At the HSEsol level, copper thiophosphate (I-42m, #121) shows a formation energy of -0.43 eV per atom.
According to PBEsol, at 300 K with vibrations, lithium aluminate (I-42d, #122) has a PBEsol volume at 300 K including vibrational effects of 10.31 A^3/atom. Experiment gives LiAlO2 (P41212) a volume of 10.43 Å³/atom (345 K, diffraction).
According to r2SCAN+U fit to orders, nickel trifluoride (R-3, #148) (transition: Curie) has a paramagnetic Curie temperature θp by total-energy mapping of magnetic orders of 98 K, a magnon bandwidth from energy mapping of 38 meV and a Dsw (energy-mapping method) of 141 meV Å².
According to r2SCAN+rVV10, Li11Bi2I5 (R3m, #160) has a ρ_calc of 3.77 g/cm^3, an energy above the lowest-energy combination of other phases of 26 meV per atom and an atomization energy per atom of 2.69 eV per atom.
At the r²SCAN level, Ba2Cd3Zn (P21/m, #11) shows a ρ_calc of 6.18 g/cm^3, an energy above the lowest-energy combination of other phases of 21 meV per atom, an atomization energy per atom of 1.79 eV per atom and a DOS at the Fermi level of 0.50 per eV per atom.
At the r²SCAN level, RbAlC4 (P6222, #180) shows an electronic part of the relative permittivity at the r²SCAN level of 2.28.
At the r²SCAN level, UNiSb2 (P4/nmm, #129) shows a V/N of 22.4 A^3/atom.
At the r2SCAN+U level, Cs3NiO2(O2)2 (C2/c) shows a V/N of 23.0 A^3/atom.